{"compound": "monoclinic Ir2Ni6GeSi7", "space_group": "Pm, No. 6", "system": "+0.5% biaxial strain parallel to (001)", "method": "r2SCAN", "density of states within about 0.4 eV of the Fermi level [states/eV per atom]": 0.254, "energy relative to the unstrained cell [meV/atom]": 0.618, "mean in-plane stress, positive in tension [GPa]": 1.509}
{"compound": "hexagonal TaWMo2Se8", "space_group": "P-6m2, No. 187", "method": "LDA", "density of states within about 0.4 eV of the Fermi level [states/eV per atom]": 0.201}
{"compound": "tetragonal Cu2PbTiO4", "space_group": "I-4m2, No. 119", "system": "5 GPa", "method": "PBE", "volume [Å³/atom]": 12.7}
{"compound": "gamma-Si3N4", "method": "PW91", "remark": "doubtful: it includes the strain energy of another functional's geometry", "energy relative to the P63/m structure [meV/atom]": 153.4}
{"compound": "wurtzite InP", "system": "+1% biaxial strain parallel to (0001)", "method": "Vashishta (force field)", "energy relative to the unstrained cell [meV/atom]": 1.815, "mean in-plane stress, positive in tension [GPa]": 1.106}
{"compound": "monoclinic TiPdSi2", "space_group": "P2_1/m, No. 11", "system": "6 GPa", "method": "PBEsol", "volume [Å³/atom]": 14.1}
{"compound": "corundum-type Rh2O3", "system": "+2% biaxial strain parallel to (0001)", "method": "PBEsol", "hole mass (harmonic mean over directions) [m_e]": 1.891, "energy relative to the unstrained cell [meV/atom]": 8.126, "mean in-plane stress, positive in tension [GPa]": 6.325}
{"compound": "ordered InTe0.5Se0.5", "system": "2D sheet, biaxially strained in plane by +1.5%", "method": "PBEsol", "remark": "doubtful", "ionization energy [eV]": 5.79}
{"compound": "hcp Au", "space_group": "P6_3/mmc, No. 194", "system": "-0.5% biaxial strain parallel to (11-20)", "experimental value": "unstrained Au (P63/mmc): volume 17.77 Å³/atom (diffraction)", "method": "SevenNet-l3i5 (machine-learned potential)", "volume [Å³/atom]": 18.1}
{"compound": "hexagonal Ni3CuBi2", "space_group": "P-6m2, No. 187", "system": "in the Ni3CuIn2 lattice", "method": "AM05", "density of states within about 0.2 eV of the Fermi level [states/eV per atom]": 0.528}
{"compound": "tetragonal Ba2YFe3O8", "space_group": "P4/mmm, No. 123", "experimental value": "ordered moment 3.8 μB (for Fe, 10 K, neutron diffraction)", "method": "PBE+U", "largest spin moment on one atom [μB]": 4.170}
{"compound": "R8 Si", "system": "-2% biaxial strain parallel to (0001)", "method": "PBE", "energy relative to the unstrained cell [meV/atom]": 9.142, "mean in-plane stress, positive in tension [GPa]": -4.063}
{"compound": "tetragonal CuIn4", "space_group": "I4/mmm, No. 139", "system": "[100] axis strained uniaxially by -1.5%", "method": "RPBE", "calculated band gap [eV]": 0.00}
{"compound": "tetragonal MnFeAs", "space_group": "P4/nmm, No. 129", "system": "[110] axis strained uniaxially by +3%", "experimental value": "unstrained MnFeAs (tetragonal, P4/nmm): ordered moment 3.6 μB (for Mn, 290 K)", "method": "LAK", "density of states within about 0.4 eV of the Fermi level [states/eV per atom]": 0.710, "largest spin moment on one atom [μB]": 3.802}
{"compound": "ZrW3Si4", "space_group": "Pmm2", "method": "PBEsol", "longest distance from W to its first shell of neighbours [Å]": 2.655}
{"compound": "cubic InAg3", "space_group": "Fm-3m, No. 225", "system": "in the InSn3 lattice", "method": "PBEsol", "mean distance to the nearest neighbour [Å]": 3.247, "mean distance from the Ag site to its 8 nearest neighbours [Å]": 3.247}
{"compound": "NiP2S4", "space_group": "C2/m", "method": "PBE", "density of states within about 0.2 eV of the Fermi level [states/eV per atom]": 0.230}
{"compound": "trigonal InGa2PAs2", "space_group": "P3m1, No. 156", "system": "[11-20] axis strained uniaxially by +2%", "method": "GFN1-xTB (tight binding)", "lowest optical phonon at the zone centre (negative if imaginary) [cm⁻¹]": 31.45}
{"compound": "rutile-type SiO2", "experimental value": "bulk modulus 314 GPa (stishovite)", "method": "PBEsol", "bulk modulus [GPa]": 289}
{"compound": "antiperovskite Li3OBr", "space_group": "Pm-3m", "method": "PBEsol", "formation energy [eV/atom]": -1.78}
{"compound": "monoclinic Y2O3", "space_group": "P2_1/m, No. 11", "system": "+1.5% biaxial strain parallel to (010)", "experimental value": "unstrained Y2O3 (Ia-3): band gap 5.6 eV (approximate)", "method": "PBE0@PBE", "calculated smallest direct gap [eV]": 5.318}
{"compound": "NiAs-type ScTe", "space_group": "P63/mmc", "system": "started as NiAs type", "method": "PBEsol", "formation energy [eV/atom]": -1.23}
{"compound": "wurtzite MgTe", "space_group": "P63mc", "method": "PBEsol", "shear modulus (Hill average) [GPa]": 11.14, "Young's modulus (Hill average) [GPa]": 30.32, "elastic constant C11 [GPa]": 52.42, "elastic constant C12 [GPa]": 30.73, "elastic constant C13 [GPa]": 26.32}
{"compound": "TeF4", "space_group": "P212121", "system": "+3% shear strain between [001] and [010]", "method": "PBE+D3(BJ)", "mean electron effective mass [m_e]": 1.26}
{"compound": "Ru3Rh2Al5", "space_group": "P4/mmm", "system": "+1% biaxial strain in the (100) plane", "method": "vdW-DF-cx", "remark": "doubtful: it includes the strain energy of another functional's geometry", "energy relative to the unstrained cell [meV/atom]": 1.652}
{"compound": "LiCrO2", "space_group": "C2/m", "experimental value": "LiCrO2 (R-3m): ordered moment 2.68 μB (for Cr, give or take 0.13)", "method": "PBE+U", "largest spin moment on one atom [μB]": 2.795}
{"compound": "cubic Si3As4", "space_group": "Fd-3m, No. 227", "method": "r2SCAN", "formation energy [eV/atom]": 0.14}
{"compound": "tetragonal Ba2FeTaO6", "space_group": "P4/mmm, No. 123", "system": "magnetic moments reversed on every other (110) plane", "method": "HSEsol", "net magnetic moment [μB/atom]": 0.00}
{"compound": "trigonal In3Ga3N4As2", "space_group": "P3m1, No. 156", "method": "PET-MAD-S 1.6 (machine-learned potential)", "elastic constant C44 [GPa]": 37.84}
{"compound": "AlBP2", "space_group": "Pm", "system": "-1% uniaxial strain along [001]", "method": "PBE", "lattice constant a [Å]": 6.222, "lattice constant b [Å]": 3.535, "lattice constant c [Å]": 8.759, "density [g/cm³]": 2.579, "mean distance to the nearest neighbour [Å]": 2.079, "shortest distance from B to its first shell of neighbours [Å]": 1.954}
{"compound": "monoclinic ordered Sn0.25Si0.75O2", "space_group": "C2/m, No. 12", "method": "LDA", "remark": "doubtful: it includes the strain energy of another functional's geometry", "formation energy [eV/atom]": -2.79}
{"compound": "monoclinic ordered Al0.5Ga0.5N", "space_group": "Cm, No. 8", "method": "LDA", "formation energy [eV/atom]": -1.44}